{"formula": "nickel titanium telluride NiTiTe2", "sg": "Pmna, orthorhombic", "case": "(010) slab, nonmagnetic calculation", "xc": "r²SCAN+rVV10", "electron work function [eV]": 4.76}
{"formula": "gold scandium sulfide AuScS2", "sg": "R-3m, rhombohedral", "case": "start: r²SCAN", "xc": "G0W0 from r²SCAN", "lowest direct r2SCAN+G0W0 bandgap [eV]": 3.54, "offset of the smallest direct gap above the band gap in G0W0 starting from r2SCAN [eV]": 0.90}
{"formula": "Ag2GeS3", "sg": "Cmc21", "observed": "volume 22.06 Å³/atom (diffraction)", "xc": "r²SCAN+rVV10", "cell volume per atom [Å³ per atom]": 21.9}
{"formula": "chalcopyrite-type zinc silicon diphosphide", "xc": "the study of doping limits (r²SCAN, against HSE06's band edges)", "n-type pinning energy below the CBM [eV]": -0.065, "p-type doping limit above the VBM [eV]": -0.07}
{"formula": "As16CoSb16Sn16Zn15", "sg": "P1, triclinic", "xc": "r²SCAN+rVV10", "largest site-resolved magnetic moment [μ_B]": 2.06, "volume magnetization μ0M [T]": 0.00, "ferromagnetic stabilization energy relative to the lowest competing magnetic order [meV per magnetic atom]": -11}
{"formula": "zirconium titanium oxide ZrTi2O6", "sg": "Pbcn, orthorhombic", "xc": "HSE06", "total magnetic moment per atom [μB/atom]": 0.00}
{"formula": "Tl2BiTe3", "sg": "Immm", "case": "(001) surface", "xc": "RPBE", "surface energy γ [J/m2]": 0.03}
{"formula": "ThCr2Si2-type As2CeNi2", "xc": "r²SCAN", "cell volume per atom [Å³ per atom]": 16.7}